Within PBEsol, orthorhombic lanthanum gallium oxide in Imma, orthorhombic is found to have a calculated band gap of 3.48 eV. When LaGaO3 (orthorhombic perovskite, Pnma) is measured, the band gap is 4.4 eV.

A (110) slab of antifluorite dimagnesium germanide (11.2 Å film) was studied in HSE06, where its calculated band gap equals 0.59 eV. Measurements on bulk Mg2Ge (antifluorite, Fm-3m) find a band gap of 0.54 eV (298 K, indirect).

A film with its surfaces parallel to the (110) planes of Pd2AuBi (about 9 Å thick) was studied in MS-PBEl, where its calculated band gap equals 0.00 eV.

Within PBEsol, a (100) slab of tetragonal Co2AgCu in I4/mmm, tetragonal (3.6 Å film) is found to have a calculated band gap of 0.00 eV.

A (001) slab of orthorhombic Lu2ZrO5 in Cmcm, orthorhombic (10.7 Å film) was studied in HISS+SOC, where its calculated band gap equals 5.12 eV.

A nanosheet of orthorhombic lead monoxide in Pnma, orthorhombic (4 layers) was studied in rev-vdW-DF2, where its calculated band gap equals 1.80 eV. As measured, bulk PbO (α-PbO litharge, tetragonal, P4/nmm) has a band gap of 1.92 eV.

Within HSE06, a (010) slab of monoclinic ordered InAs0.25Sb0.75 in C2/m, monoclinic (10.4 Å film) is found to have a calculated band gap of 0.00 eV.

Within HSE06, a (100) slab of orthorhombic NbW2 in Cmmm, orthorhombic (6.4 Å film) is found to have a calculated band gap of 0.00 eV.

Within HSE12, a film with its surfaces parallel to the (110) planes of Ca2PdAu (about 10 Å thick, with Sc for the outermost Ca) is found to have a calculated band gap of 0.00 eV.

Within r²SCAN, a (100) slab of ε-HFeO2 in Pmn21, orthorhombic (8.3 Å film) is found to have a calculated band gap of 0.60 eV.

Within HSE06, a (11-20) slab of rhombohedral silver indium diselenide in R3m, rhombohedral (8.6 Å film) is found to have a calculated band gap of 1.54 eV. In the lab, bulk AgInSe2 (chalcopyrite, I-42d) shows a band gap of 1.24 eV (300 K).

Within HSE06, a (010) slab of cubic palladium diselenide in Pa-3, cubic (9.0 Å film) is found to have a calculated band gap of 0.00 eV. In the lab, bulk PdSe2 (layered pentagonal, Pbca) shows a band gap of 0.49 eV (300 K, photoconductor spectral response).

The (10-11) surface of HfNiSi in R-3m (7.0 Å film) was studied in HSE06, where its calculated band gap equals 0.00 eV.

monoclinic BeHg2ZnSeTe3 in Pm, monoclinic was studied in PBEsol+D3(BJ), where its calculated band gap equals 0.27 eV.

Within PBEsol, hexagonal BaMg6Au4 in P-6m2, hexagonal is found to have a calculated band gap of 0.00 eV.

Within HSE06, a (100) slab of tetragonal AgCd2GaO4 in I-42m, tetragonal (10.2 Å film) is found to have a calculated band gap of 1.55 eV.

Within HSE06, monoclinic Ti2CoNiPt4Al4 in Cm, monoclinic is found to have a calculated band gap of 0.00 eV.

A film with its surfaces parallel to the (111) planes of La6In2N (about 12 Å thick (on the ordered crystal's own axes), with Tl for the outermost In) was studied in r²SCAN, where its calculated band gap equals 0.00 eV.

Within DD-RSH-CAM, monoclinic CsRbNa2Cu2P2 in Pm, monoclinic is found to have a calculated band gap of 1.77 eV.

A (010) slab of monoclinic CsAuClF2 in C2/m, monoclinic (9.8 Å film) was studied in HSE06, where its calculated band gap equals 2.79 eV.

Within HSE12, a (110) slab of tetragonal HfAuIn in I4/mmm, tetragonal (9.5 Å film) is found to have a calculated band gap of 0.00 eV.

Within HSE06, a (100) slab of tetragonal Ga3Al2N2P3 in I-4m2, tetragonal (7.2 Å film) (remark: doubtful: the cells may differ in a second way, such as a distortion that only some of them made, so their differences needn't come from the stated change) is found to have a calculated band gap of 1.33 eV.

Within HISS, a (010) slab of orthorhombic Ag2SnTe3 in Fdd2, orthorhombic (13.5 Å film) is found to have a calculated band gap of 1.04 eV. Experimentally, bulk Ag2SnTe3 (phase not stated) has a band gap of 0.08 eV (electrical).

Hf2CoSn in P21/m was studied in HSE06, where its calculated band gap equals 0.00 eV.